When Mg2PN3 (space group Cmc21) is calculated with DFT (r2SCAN), the electronic permittivity by r2SCAN is 3.97.

When Mg2HgZnS4 (space group I-42m) is calculated with DFT (r2SCAN), the density is 4.07 g/cm³, the energy above competing phases is 29 meV/atom and the cohesive energy is 3.26 eV/atom.

When monoclinic Al2O4Sr (space group C2) is calculated with r2SCAN+rVV10, the theoretical band gap is 4.85 eV. Experimentally, Al2O4Sr (P21) has an optical gap of 6.5 eV (onset of fundamental absorption in VUV spectra).

We ran DFT (r2SCAN) on orthorhombic Au3GeLa4 (space group Pmm2) and found that its volume is 27.8 Å³ per atom.

When trigonal N4Y5 (space group P-3m1) is calculated with DFT (LDA), the volume is 16.0 Å³ per atom.

When tetragonal Ag2CdS4Si (space group I-42m) is calculated with DFT (r2SCAN), the volume is 22.3 Å³ per atom.

We ran HSEsol on Tl2SeBr6 (space group I4/m) and found that its formation energy is -0.50 eV per atom.

When tetragonal Al5Ta4 (space group I4/mmm) is calculated with DFT (r2SCAN), the net magnetic moment is 0.00 μB per atom.

We ran r2SCAN+rVV10 on monoclinic O2Ti5 (space group C2/c) and found that its density is 5.01 g/cm³, its energy above competing phases is 16 meV/atom, its cohesive energy is 6.08 eV/atom and its states at Fermi level is 0.38 per eV per atom.

When the (001) surface of CdSnGeAsP (space group P1) (another cut) is calculated with DFT (r2SCAN), the surface energy is 0.83 J/m².

We ran DFT (r2SCAN) on tetragonal AlCu3Se4 (space group I-42m) and found that its resistivity at 300 K of a square wire 8 nm wide in r2SCAN, with any correction for spin-orbit coupling is 62.2 μΩ cm, its Drude lifetime of the electrons at 300 K is 11.5 fs, its phonon-limited resistivity at 77 K by Ziman's formula in r2SCAN, with any correction for spin-orbit coupling is 6.90 μΩ cm, its plasma energy in r2SCAN is 3.36 eV, its rise of the phonon-limited resistivity with temperature at 300 K in r2SCAN, with any correction for spin-orbit coupling is 0.357 % per K and its ratio of the highest to the lowest resistivity by direction in r2SCAN, with any correction for spin-orbit coupling is 1.02.

When tetragonal ordered In0.75Al0.25Sb (space group I-42m) is calculated with r2SCAN+rVV10, the formation energy is -0.21 eV per atom.

We ran Boltzmann equation in r2SCAN+rVV10 on monoclinic AlCu2S3 (space group Cc) and found that its mean width of the phonons, as a share of their frequency, in r2SCAN with dispersion forces at 300 K is 2.0 %.

When TiMn2Ga5 (space group I4/mmm) is calculated with phonons alone in PBEsol, with the spins held in order, at 300 K, the phonon-limited mean free path of electrons at 300 K is 7.9 nm and the phonon-limited resistivity at 300 K is 29.24 μΩ cm.

When rhombohedral Ge2Te4Zr5 (space group R-3m) is calculated with r2SCAN+D4, the net magnetic moment is 0.00 μB per atom.

When orthorhombic GaNZr3 (space group Cmcm) is calculated with phonons alone in r2SCAN, at 300 K, the mean free path of electrons at 300 K in r2SCAN, with any correction for spin-orbit coupling is 4.7 nm and the phonon-limited resistivity at 300 K in r2SCAN, with any correction for spin-orbit coupling is 33.33 μΩ cm.